First-principles data

Compound; Symmetry; System; Functional; Remark; Result; observed
AlGa2P3; P3m1, No. 156; neutral Va_Ga defect (site 2 of 2), 24-atom cell, from the pure elements; PBEsol+D3; doubtful: it includes the strain energy of another functional's geometry; defect formation energy 4.4 eV; -
TiZrN; Pmn21, No. 31; (100) surface plane, 6.3 Å film; LDA; -; "nearest-neighbor distance averaged over all atoms 2.015 Å; film thickness (nucleus to nucleus) 4.642 Å; shortest interatomic distance d_min 1.895 Å"; -
Sn; P63/mmc, No. 194; (0001) surface plane, 3.8 Å film, hydrogen-capped; PBE; -; conduction band minimum below the vacuum level 4.5 eV; -
Ge2SiN4; Cc; neutral N interstitial, 28-atom cell; LDA; -; "net spin magnetisation per cell 0.992 Bohr magnetons; maximum spin magnetic moment on a single atom 0.170 Bohr magnetons"; -
Cd6S5Se; P-3m1, No. 164; As_S defect (site 2 of 3), 1 in 15; r²SCAN+rVV10; doubtful; mean density of states in a window of roughly ±0.4 eV centred on EF 0.146 states/eV per atom; -
BAlNP; Pmc21; -; PBEsol; doubtful; "mean electronic dielectric constant ε∞ 9.667; directionally averaged long-wavelength refractive index 3.109"; -
CsCl-type KCl; -; (110) surface plane, 16.3 Å film; PBE+D4; -; conduction band minimum below the vacuum level 1.2 eV; KCl (Fm-3m): electron affinity = 0.4 eV
CoNiB2; Pmn21; (100) surface, 5.9 Å film; PBEsol; -; mean density of states in a window of roughly ±0.2 eV centred on EF 0.609 states/eV per atom; -
CuSe; P63/mmc, No. 194; -; PBE; -; volume per atom 17 Å^3/atom; -
corundum V2O3; R-3c, No. 167; (0001) surface plane, 9.5 Å film; PBEsol+U; doubtful: it includes the strain energy of another functional's geometry; specific surface energy 2.1 J m-2; -
Zn2Mg4S3Te3; Cm, No. 8; -; PBEsol; -; volume per atom 26 Å^3/atom; -
Janus SnSSe; P3m1, No. 156; atomically thin sheet, 1 layer; PBE+D3(BJ); -; "nearest-neighbor distance averaged over all atoms 2.641 Å; height difference Δz between the highest and lowest atoms 3.085 Å; a 3.745 Å"; -
rocksalt SnSe; Fm-3m, No. 225; (001) surface plane, 9.1 Å film; PBEsol; -; conduction band minimum below the vacuum level 4.0 eV; SnSe (orthorhombic (GeS-type, Pnma)): electron affinity = 4.03 eV ((100) face, photoemission plus optical absorption)
InGaSe2; Pm; sheet, 2 layers; HSE06@PBE; -; conduction band minimum below the vacuum level 4.1 eV; -
Sn2Au; Fm-3m, No. 225; (111) surface plane, 11.5 Å film; LDA; -; specific surface energy 0.5 J m-2; -
Ir2NbVO8; Pmmm; N substituting for O (next to 1 Ir and 2 Nb), 1 in 16; r2SCAN; doubtful: it includes the strain energy of another functional's geometry; substitution energy 3.0 eV; -
1T-PtSe2; -; atomically thin sheet, 2 layers; r2SCAN; -; valence band maximum below the vacuum level 5.0 eV; -
WTiAg2O6; R3, No. 146; -; LDA+U; doubtful; volume per atom 11 Å^3/atom; -
NbYBa2O6; Fm-3m, No. 225; (110) surface plane, 11.9 Å film; r2SCAN; -; theoretical Eg 3.0 eV; bulk NbYBa2O6 (Fm-3m): band gap = 3.8 eV (powder, diffuse reflectance)
CrSi2-type NbGe2; -; -; PBE; -; mean density of states in a window of roughly ±0.4 eV centred on EF 0.354 states/eV per atom; -
GaIn2As3; P3m1, No. 156; Sb_As defect (site 2 of 6), 1 in 18; PBEsol; -; substitution energy 0.5 eV; -
CoRh; P-6m2, No. 187; (11-20) surface plane, 4.0 Å film; RPBE; doubtful: it includes the strain energy of another functional's geometry; specific surface energy 2.3 J m-2; -
AlGa2In3P6; C2, No. 5; -; PBEsol; -; theoretical Eg^dir 1.170 eV; -
K2Zn6O7; P42/mnm; (110) surface, 7.7 Å film; WC; doubtful: the gap is so narrow that the bands may be crossed or inverted; theoretical Eg 0.1 eV; -